First-principles data

Calculations on BaAg2GeTe4 (space group I-42m) with r²SCAN yield a cell volume per atom of 32.8 Å3/atom.
Calculations on K2NiF4-type rubidium tetrafluorozincate with r2SCAN+rVV10 yield a cell volume per atom of 16.3 Å3/atom.
Calculations on antiperovskite Ca3PbN with r²SCAN yield a cell volume per atom of 23.6 Å3/atom.
With r²SCAN, we obtain for Cu17Ag23 (space group P1) a cell volume per atom of 14.9 Å3/atom.
When PtTe (P63/mmc) is measured, the volume is 19.93 Å³/atom (diffraction). Calculations on PtTe (space group P42/m) with r2SCAN+rVV10 yield a cell volume per atom of 23.8 Å3/atom.
With r²SCAN, we obtain for HfTi5N6 (space group C2/m) a cell volume per atom of 9.9 Å3/atom.
With r2SCAN0, we obtain for Sr4Ca11VO16 (space group I4/mmm) a cell volume per atom of 14.3 Å3/atom.
When GaMo4Se8 (F-43m) is measured, the volume is 20.26 Å³/atom (diffraction). Calculations on GaMo4Se8 (space group F-43m) with r²SCAN yield a cell volume per atom of 20.7 Å3/atom.
Calculations on Fe4Pd5 (space group I4/mmm) with r²SCAN yield a cell volume per atom of 13.9 Å3/atom.
With r2SCAN+rVV10, we obtain for Sr3In2P4 (space group Pnnm) a cell volume per atom of 26.6 Å3/atom.
Measurements on KLaTiO4 (P4/nmm) find a volume of 14.20 Å³/atom (298 K, diffraction). Calculations on KLaTiO4 (space group P4/nmm) with r²SCAN yield a cell volume per atom of 14.2 Å3/atom.
Calculations on Sc3Ni2Al4 (space group P-6) with r²SCAN yield a cell volume per atom of 16.6 Å3/atom.